Simulation summary

According to HSE06@PBE, Zr2CaBaO6 [Amm2, orthorhombic] has a calculated smallest direct gap of 5.614 eV.
According to r2SCAN+rVV10, WPbLi2O6 [P4/m, tetragonal] (using the Li2TiWO6 cell parameters) has a calculated smallest direct gap of 1.296 eV.
At the DFT (r2SCAN) level, Al4B3P7 [Cm] (-0.5% biaxial strain in the (001) plane) shows a calculated smallest direct gap of 1.142 eV.
According to PBE0@PBE, Ba3WO6 [R-3] (+1.6% biaxial strain in the (0001) plane) has a calculated smallest direct gap of 5.379 eV.
At the PBE0@PBE level, tetragonal rutile SnO2 shows a calculated smallest direct gap of 3.059 eV. In the lab, SnO2 (P42/mnm) shows a band gap of 3.7 eV (rutile).
At the DFT (PBE) level, Cs2SnPbCl6 [P4/mmm] (+1% biaxial strain in the (001) plane) shows a calculated smallest direct gap of 1.350 eV.
At the DFT (PBEsol) level, ZrSnSe4 [I-4] (+4.5% biaxial strain in the (110) plane) shows a calculated smallest direct gap of 0.701 eV.
At the DFT (PBEsol) level, Ge3Si3N8 [Pm] (-0.75% biaxial strain in the (100) plane) shows a calculated smallest direct gap of 3.371 eV.
At the B3LYP level, Cd2SiGeAs4 [I-4, tetragonal] shows a calculated smallest direct gap of 1.125 eV.
At the GW (G0W0 from LDA) level, h-BN [P6_3/mmc, hexagonal] ((0001) plane strained biaxially by -2%) shows a calculated smallest direct gap of 5.169 eV. When BN (hexagonal (layered), P63/mmc) is measured, the smallest direct gap is 6.42 eV (film, 300 K, photocurrent excitation spectroscopy).
At the DFT (LDA) level, TiSiO4 [F-43m] (at 6 GPa) shows a calculated smallest direct gap of 4.585 eV.
According to DFT (PBE), berthierite (FeSb2S4) ([100] axis strained uniaxially by -2.4%) (remark: doubtful) has a calculated smallest direct gap of 0.630 eV.